Calculated properties

Within DFT (LDA), dhcp metallic silver(0001) (16.3 Å thick film) is found to have a DOS within ~0.2 eV of E_F of 0.289 states/eV per atom.

Within DFT (PBE), an antimony-on-germanium substitution in Si2CGe in P3m1, No. 156 (site fraction 1/9) is found to have a DOS within ~0.4 eV of E_F of 0.252 states/eV per atom.

Al2ScYO6 in R3, No. 146 was studied in r2SCAN+rVV10, where its E_f equals -3.5 eV/atom.

A freestanding sheet of ZrHfSe3Te in Pm, No. 6 (number of layers: 3) was studied in PBE+D3(BJ), where its average distance from each atom to its closest neighbor equals 2.702 Å, its out-of-plane distance between the outermost atoms equals 16.02 Å and its mean layer spacing equals 6.281 Å.

SnRh2Ir(1 0 0) in I4/mmm, No. 139 (4.0 Å thick film) was studied in DFT (PBEsol), where its vacuum work function equals 4.6 eV.

Within DFT (r2SCAN), In2Sc3N5(0 1 0) in Immm, No. 71 (9.1 Å thick film) is found to have a surface energy γ of 1.1 J/m².

fluorite calcium difluoride(1 1 1) (15.7 Å thick film) was studied in DFT (r2SCAN), where its VBM depth below vacuum equals 8.5 eV. Experimentally, CaF2 (Fm-3m) has an ionisation energy of 11.96 eV (printed as work function, Fermi energy plus half the gap).

Within DFT (PBE), neutral interstitial hydrogen in Zn5MgSe3Te3 in P3m1, No. 156 (calculated in a cell of 36 atoms) (remark: doubtful) is found to have a total magnetization of the cell of 0.123 μ_B and a maximum atom-resolved spin moment of 0.021 μ_B.

Within GFN1-xTB (tight binding), Si3CGe2 in I-4m2, No. 119 is found to have a DOS within ~0.4 eV of E_F of 0.077 states/eV per atom.

Within DFT (PBEsol), a neutral zinc antisite on the vanadium site in Zn3V in Pm-3m, No. 221 (calculated in a cell of 32 atoms) is found to have a DOS within ~0.4 eV of E_F of 0.498 states/eV per atom.

A freestanding sheet of GeBiSbTe4 in Cm, No. 8 (number of layers: 2) was studied in rev-vdW-DF2, where its average distance from each atom to its closest neighbor equals 2.979 Å, its out-of-plane distance between the outermost atoms equals 25.25 Å and its mean layer spacing equals 14.04 Å.

rutile vanadium(IV) oxide in P4_2/mnm, No. 136 was studied in DFT (PBEsol) (remark: doubtful), where its DOS within ~0.2 eV of E_F equals 0.827 states/eV per atom.

Within WC, Ge2Sn3Si3 in R3m, No. 160 is found to have a DOS within ~0.4 eV of E_F of 0.082 states/eV per atom.

NiZr2(1 0 1) in I4/mcm, No. 140 (6.0 Å thick film) was studied in DFT (PBE), where its DOS within ~0.2 eV of E_F equals 1.174 states/eV per atom.

Within hybrid DFT (HSE06), AgCaAs in P31m, No. 157 (remark: doubtful: the step to a band edge, which was taken from another method's bands, may not hold here) is found to have a calculated HOMO-LUMO energy gap ΔE_HL of 0.000 eV.

Within DFT (PBEsol), a sheet of Sn2Ge2Se7O is found to have a vacuum work function of 5.6 eV.

CuPt-type Ga2AsSb was studied in DFT (PBE) (remark: doubtful), where its DOS within ~0.4 eV of E_F equals 0.038 states/eV per atom.

Zn2SSe in R3m, No. 160 was studied in hybrid DFT (HSE06), where its calculated direct band gap equals 2.477 eV.

AlScMgO4 in R3m, No. 160 was studied in DFT (LDA), where its a-axis lattice constant equals 3.213 Å, its length of lattice vector c equals 24.61 Å, its calculated density equals 3.627 g/cc, its average distance from each atom to its closest neighbor equals 1.913 Å and its mean nearest-neighbour (NN) distance of aluminum for a coordination number of 5 equals 1.852 Å.

The (010) surface of TiIrSi2 in P21/m (4.0 Å film) was studied in DFT (PBEsol), where its vacuum work function equals 4.9 eV.

Within HSE06@PBE, β-gallium sesquioxide(1 0 0) (17.9 Å thick film) is found to have a CBM depth below vacuum of 4.4 eV. Experimentally, the (100) surface of Ga2O3 (C2/m) has an electron affinity of 4 eV (single crystal, (100) face, photoemission spectroscopy).

Within PET-OMat-S (machine-learned potential), NiFe4 in I4/m, No. 87 is found to have an E_f of 0.0 eV/atom.

AlGaNAs(11-20) in P3m1, No. 156 (5.4 Å thick film) was studied in DFT (PBEsol) (remark: doubtful: it includes the strain energy of another functional's geometry), where its surface energy γ equals 0.5 J/m².

Within SevenNet-l3i5 (machine-learned potential), a hydrogen-on-oxygen substitution (site 1 of 3) in Sn3GeO8 in Immm, No. 71 (site fraction 1/16) is found to have a substitution energy E_sub of 3.8 eV.